CdMg5S5Se [P3m1] by optB86b-vdW => formation energy per atom -1.38 eV per atom
MoPt2-type VPt2 [Immm] by PBEsol => formation energy per atom -0.58 eV per atom [lab value: formation enthalpy -111.6 kJ/mol (direct synthesis calorimetry at 1473 K)]
fluorite-type Cl2Sr by RPA@r2SCAN (remark: doubtful: it includes the strain energy of another functional's geometry) => formation energy per atom -2.86 eV per atom [lab value: formation enthalpy -828.4 kJ/mol (298 K)]
GePb4C [Cm] by PBEsol => formation energy per atom 0.61 eV per atom
CsLaSeTe [R3m] by LDA => formation energy per atom -1.64 eV per atom
N2OZr2 [I4/mmm] by PBEsol => formation energy per atom -2.19 eV per atom
As2In3N [I-4m2] by PET-OMAD-S (machine-learned potential) => formation energy per atom 0.02 eV per atom
Mo4PdSi5 [P4/mmm] by PET-MAD-S 1.6 (machine-learned potential) => formation energy per atom -0.19 eV per atom
IrRu2W [Cmcm] by PBEsol => formation energy per atom -0.24 eV per atom
CdMg2Ni3Zn2 [Immm] by HSE06 => formation energy per atom -0.14 eV per atom
Bi2FInO4 [C2/m] by r²SCAN => formation energy per atom -1.66 eV per atom
Ru2TiW [Cmcm] by r²SCAN => formation energy per atom -0.31 eV per atom